Simulation summary

ordered WGe0.5Si0.5 in P-6m2 by PBEsol -> unit-cell edge length a 3.138 Å, cell parameter along the c axis 7.095 Å, calculated density 12.85 g/cm3, average nearest-neighbor distance 2.516 Å, shortest interatomic distance 2.495 Å
WS2, neutral vacant W site in a sheet, supercell of 36 atoms by PBEsol -> conduction band minimum below the vacuum level 5.4 eV
Sr2MgWO6 in I4/m, (100) face, d_slab = 5.6 Å by PBE -> conduction band minimum below the vacuum level 2.1 eV
HfPtS4 in P2/m, sheet, 2 layers by PET-MAD-S 1.6+D3(BJ) (machine-learned potential) -> energy of cleavage 0.4 J m⁻²
In5Ga2P7 in Cm by PBE -> calculated widest band gap in the vicinity of the Fermi level 0.607 eV, calculated energy separation between the highest filled and lowest empty states 0.607 eV
In2Ga2Se3Te, As replacing Se (site 3 of 3) in a sheet, doped with 8.33% arsenic by HSE06+D3(BJ) -> calculated widest band gap in the vicinity of the Fermi level 1.617 eV, calculated energy separation between the highest filled and lowest empty states 0.315 eV, net magnetic moment of the simulation cell (spin only) 1 Bohr magnetons, maximum site-projected spin moment 0.151 Bohr magnetons
ScNbC2 in R-3m by PBEsol -> V/N 11 Å³/atom
rocksalt NaBr in Fm-3m, (001) face, d_slab = 12.1 Å by HSE06@PBE -> calculated lowest direct bandgap 5.284 eV [observed: bulk NaBr (Fm-3m): band gap = 7.4 eV]
Hf2ZrC3 in P-3m1 by PBEsol -> V/N 12 Å³/atom
C15 Laves phase TaV2, neutral vacant Ta site, supercell of 24 atoms by r2SCAN+SOC (remark: doubtful) -> density of states N(E) averaged over approximately E_F ± 0.4 eV 1.119 states/eV per atom
TiGe2 in Immm, (010) face, d_slab = 5.3 Å by PBE (remark: doubtful: it includes the strain energy of another functional's geometry) -> surface energy per unit area 1.3 J m⁻²
PdNi4 in R-3m by PBEsol -> density of states N(E) averaged over approximately E_F ± 0.2 eV 1.629 states/eV per atom, electron spin polarization in an energy window around E_F -76.87 %, maximum site-projected spin moment 0.716 Bohr magnetons
Ta2NbN3 in P-62c by PBEsol -> lowest zone-center optical phonon frequency (negative if imaginary) 151.6 cm-1
Pd2SiGe in Pmc21, (010) surface, 12.3 Å film by PBEsol -> vacuum work function 4.4 eV
LaPdGa3 in I-4m2, (100) surface, 8.5 Å film by LDA -> density of states N(E) averaged over approximately E_F ± 0.2 eV 0.424 states/eV per atom
Mo3WS4Se4, freestanding sheet by HSE06@PBE (remark: doubtful) -> valence band maximum below the vacuum level 6.1 eV
SnGeO4 in Cmmm, (100) surface, 9.7 Å film by PBEsol -> valence band maximum below the vacuum level 7.8 eV
InGa2AlSb4 in P3m1, (11-20) face, d_slab = 6.6 Å by HSE06+D3(BJ) -> conduction band minimum below the vacuum level 4.3 eV
MoCrAl in I4mm by PBE -> density of states N(E) averaged over approximately E_F ± 0.2 eV 0.881 states/eV per atom, mean Fermi velocity ⟨v_F⟩ 2.797 10⁵ m/s
Si5CGe4 in R3m, (11-20) face, d_slab = 5.6 Å by r2SCAN -> vacuum work function 4.8 eV
ZnIn2Te4 in I-4, neutral In vacancy (site 2 of 2), 35-atom cell, from the pure elements by r2SCAN (remark: doubtful: it includes the strain energy of another functional's geometry) -> defect formation enthalpy ΔH_f 2.5 eV
PdCdO3 in Cc, (010) surface, 7.1 Å film by PBEsol -> surface energy per unit area 0.5 J m⁻²
CdIn2Se4 in I-42m, (101) face, d_slab = 5.2 Å by HSE06@PBE -> valence band maximum below the vacuum level 6.8 eV
AlBP2 in Cm, (010) surface, 6.6 Å film by PBE (remark: doubtful: it includes the strain energy of another functional's geometry) -> surface energy per unit area 0.9 J m⁻²
SnO2, (001) surface slab, approx. thickness 8 Å, Hf instead of the outermost Sn by r2SCAN -> calculated lowest direct bandgap 2.309 eV
LiBeAs in P4/nmm, neutral vacant Li site, 48-atom supercell, elemental reference states by PBE -> defect formation enthalpy ΔH_f 1.4 eV
cotunnite-type PbF2, (010) face, d_slab = 5.8 Å by HSE06@PBE -> conduction band minimum below the vacuum level 1.5 eV
ThO2 in Pnma, neutral vacant Th site, supercell of 24 atoms by r2SCAN -> mean radial displacement of the defect's first coordination shell (positive outward) 0.181 Å, greatest distance moved by any host atom 0.480 Å
HfVN2 in Pmmn, (001) face, d_slab = 10.2 Å by r2SCAN -> vacuum work function 3.8 eV
SnSi5Ge6 in Pmm2, Sb replacing Ge (site 4 of 4), 1 in every 12 substituted by PBEsol -> unit-cell edge length a 3.983 Å, cell parameter along the b axis 12.29 Å, cell parameter along the c axis 5.570 Å, mean distance between the dopant and its 4 nearest neighbours 2.692 Å, change in cell volume per atom 2.042 %
ordered W0.5Mo0.5S2 in Pm by HSE06@PBE -> calculated electronic band gap 1.3 eV [observed: W0.5Mo0.5S2 (alloy, P63/mmc): band gap = 1.4 eV (photoluminescence at ambient conditions)]
HfO2 in Pbca, (001) surface, 5.0 Å film by vdW-DF-cx -> valence band maximum below the vacuum level 7.3 eV